Computed values

| formula | space group | method | result | lab value |
|---|---|---|---|---|
| trigonal LaYCu₂Se₄ | P-3m1 | DFT (r2SCAN) | density 4.455 g/cc; ⟨d_NN⟩ 2.413 angstrom; lattice parameter a 4.397 angstrom; lattice constant c 14.93 angstrom; average Se-site bond length (first coordination sphere) 2.236 angstrom | - |
| tetragonal Ag₂CdGeO₄ | I-4 | DFT (r2SCAN) | density 6.415 g/cc; ⟨d_NN⟩ 1.964 angstrom; lattice parameter a 5.102 angstrom; lattice constant c 9.243 angstrom; average of the 4 shortest interatomic distances from the O site 2.166 angstrom | - |
| orthorhombic Sr₂Co₃O₅ | Immm | DFT (PBEsol) | density 6.034 g/cc; ⟨d_NN⟩ 2.037 angstrom; lattice parameter a 3.374 angstrom; lattice parameter b 3.949 angstrom; average Co-site bond length (first coordination sphere) 1.976 angstrom | - |
| tetragonal LaCo₂Ge₂ | I4/mmm | DFT (PBEsol) | density 8.072 g/cc; ⟨d_NN⟩ 2.493 angstrom; lattice parameter a 4.003 angstrom; lattice constant c 10.32 angstrom; average of the 4 shortest interatomic distances from the Co site 2.327 angstrom | a = 4.11, c = 10.26 Å (powder X-ray diffraction) |